{"formula": "ZrRh2Zn", "sg": "No. 225", "xc": "rMS-RPBEl", "volume per atom [Å³ per atom]": 15}
{"formula": "ScAuGaAl4", "sg": "No. 123", "xc": "r2SCAN", "volume per atom [Å³ per atom]": 18}
{"formula": "ZrS2", "sg": "C2/m", "xc": "r2SCAN+D3(BJ)", "volume per atom [Å³ per atom]": 23}
{"formula": "BeCdSn2SbAs3", "sg": "No. 8", "case": "-3.6% equibiaxial strain in (001)", "xc": "SG4", "volume per atom [Å³ per atom]": 25}
{"formula": "β-nickel monoaluminide", "xc": "r2SCAN", "volume per atom [Å³ per atom]": 12, "observed": "volume = 11.96 Å³/atom (diffraction)"}
{"formula": "CaMnF6", "sg": "No. 148", "case": "uniaxial [0001] strain of -1.5%", "xc": "SevenNet-l3i5 (machine-learned potential)", "volume per atom [Å³ per atom]": 17}
{"formula": "Ag3AuSe2", "sg": "R-3m", "xc": "PBEsol", "volume per atom [Å³ per atom]": 28, "observed": "Ag3AuSe2 (I4132): volume = 20.52 Å³/atom (diffraction)"}
{"formula": "ScPtSn", "sg": "F-43m", "xc": "LDA", "volume per atom [Å³ per atom]": 21, "observed": "ScPtSn (P-62c): volume = 19.13 Å³/atom (diffraction)"}
{"formula": "La4Mg3Ga", "sg": "No. 166", "case": "uniaxial [1-100] strain of -1.5%", "xc": "PBEsol", "volume per atom [Å³ per atom]": 28}
{"formula": "VTaGe4", "sg": "No. 12", "case": "under 10 GPa pressure", "xc": "r2SCAN", "volume per atom [Å³ per atom]": 14}
{"formula": "ZrNH", "sg": "F-43m", "xc": "MN15", "volume per atom [Å³ per atom]": 10}
{"formula": "TaHfVN3", "sg": "P-6", "xc": "SevenNet-0 (machine-learned potential)", "volume per atom [Å³ per atom]": 11}
{"formula": "B2 ruthenium aluminide", "sg": "No. 221", "case": "+1.5% equibiaxial strain in (110)", "xc": "PBEsol", "volume per atom [Å³ per atom]": 13, "observed": "unstrained RuAl (Pm-3m): volume = 13.39 Å³/atom (diffraction)"}
{"formula": "In2Ga2PSb3", "sg": "No. 8", "case": "under 3 GPa pressure", "xc": "LDA", "volume per atom [Å³ per atom]": 27}
{"formula": "MgCO3", "sg": "P321", "xc": "r2SCAN", "volume per atom [Å³ per atom]": 9, "observed": "MgCO3 (R-3c): volume = 9.31 Å³/atom (diffraction)"}
{"formula": "TiSi4C5", "sg": "I-4", "case": "+3.6% biaxial strain in the (001) plane", "xc": "r2SCAN", "volume per atom [Å³ per atom]": 11}